Simulation summary

CdSeTeZn (I2₁2₁2₁), at 2 GPa by PBEsol (remark: without LO-TO splitting) => top zone-centre optical mode 215 1/cm
Hg₂MgTe₃ (Imm2), at 6 GPa by PET-OMat-S (machine-learned potential) (remark: without LO-TO splitting) => top zone-centre optical mode 300 1/cm
CGe₃Si₃Ta (Pmm2) by PET-MAD-S 1.6 (machine-learned potential) (remark: without LO-TO splitting) => top zone-centre optical mode 632 1/cm
CuSbSe (Pmn21) by PBEsol (remark: without LO-TO splitting) => top zone-centre optical mode 197 1/cm
N₂S₆V (R3), +2.25% biaxial strain in the (0001) plane, other dimensions held by rVV10 (remark: without LO-TO splitting) => top zone-centre optical mode 675 1/cm
Hf₂NRu (Immm) by PET-OMat-S (machine-learned potential) (remark: without LO-TO splitting) => top zone-centre optical mode 577 1/cm
B1 MgO by r2SCAN (remark: without LO-TO splitting) => top zone-centre optical mode 399 1/cm [lab value: highest zone-centre phonon 396 cm⁻¹ (rocksalt, single crystal, 300 K, infrared spectroscopic ellipsometry)]
MgZnPbSnS4 (P2/m) by r2SCAN (remark: without LO-TO splitting) => top zone-centre optical mode 268 1/cm
P₄SbSc₅ (Immm) by MACE-MPA-0 (machine-learned potential) (remark: without LO-TO splitting) => top zone-centre optical mode 325 1/cm
orthorhombic N₂SiZn (Pna2₁), +3.6% shear strain between [001] and [100] by PBEsol (remark: without LO-TO splitting) => top zone-centre optical mode 922 1/cm
HfTi₂ (P6/mmm) by rev-vdW-DF2 (remark: without LO-TO splitting) => top zone-centre optical mode 187 1/cm
Ti2WRh (P4/mmm) by PET-OMat-S (machine-learned potential) (remark: without LO-TO splitting) => top zone-centre optical mode 315 1/cm
β1-Ni₃Si by HSE03 (remark: without LO-TO splitting) => top zone-centre optical mode 332 1/cm
NiV₂ (Fmmm) by LDA (remark: without LO-TO splitting) => top zone-centre optical mode 296 1/cm
Cd₃PbS₄ (Cm), +3% biaxial strain in the (100) plane, other dimensions held by PBEsol (remark: without LO-TO splitting) => top zone-centre optical mode 290 1/cm
BeCsSb (P-6m2) by PBEsol (remark: without LO-TO splitting) => top zone-centre optical mode 487 1/cm
Co₂MnSc₂Sn (P-3m1) by r2SCAN (remark: without LO-TO splitting) => top zone-centre optical mode 267 1/cm
RbCsZnO2 (I4mm) by N12 (remark: without LO-TO splitting) => top zone-centre optical mode 748 1/cm
LuSe₄Ta (P2/c) by PBEsol (remark: without LO-TO splitting) => top zone-centre optical mode 265 1/cm
Al₃In₃P₂Sb₄ (P3m1), at 1.5 GPa by PET-OMAD-S (machine-learned potential) (remark: without LO-TO splitting) => top zone-centre optical mode 417 1/cm
Ge₃Mo₂Si₅W₂ (P4mm) by SevenNet-l3i5 (machine-learned potential) (remark: without LO-TO splitting) => top zone-centre optical mode 469 1/cm
ScTiPd2 (P4/mmm) by PET-OMat-S (machine-learned potential) (remark: without LO-TO splitting) => top zone-centre optical mode 238 1/cm
CaS₄Sr₃ (P4/mmm) by LDA (remark: without LO-TO splitting) => top zone-centre optical mode 286 1/cm
Ca₂O₄Sn (Pbam), -3% biaxial strain in the (001) plane by HISS (remark: without LO-TO splitting) => top zone-centre optical mode 695 1/cm
GaRhRuZr (F-43m), +1.12% shear strain between [110] and [001] by SevenNet-l3i5 (machine-learned potential) (remark: without LO-TO splitting) => top zone-centre optical mode 179 1/cm
Ag₃Ga (Pm-3m) by LDA (remark: without LO-TO splitting) => top zone-centre optical mode 178 1/cm
Co₂HfSi₂ (I4/mmm), +3.6% shear strain between [100] and [001] by HSE06 (remark: without LO-TO splitting) => top zone-centre optical mode 534 1/cm
La₂NiZn (Amm2), +3% biaxial strain in the (001) plane, other dimensions held by PET-OMat-S (machine-learned potential) (remark: without LO-TO splitting) => top zone-centre optical mode 153 1/cm
hexagonal BMg₃N₃, -1.5% biaxial strain in the (0001) plane by PBEsol (remark: without LO-TO splitting) => top zone-centre optical mode 1825 1/cm
CaNi₃ (R-3m) by SevenNet-0 (machine-learned potential) (remark: without LO-TO splitting) => top zone-centre optical mode 252 1/cm
GaNaSTe (P-3m1) by rVV10 (remark: without LO-TO splitting) => top zone-centre optical mode 298 1/cm
Pd₃Pt₆ScY₂ (C2/m) by PBEsol (remark: without LO-TO splitting) => top zone-centre optical mode 226 1/cm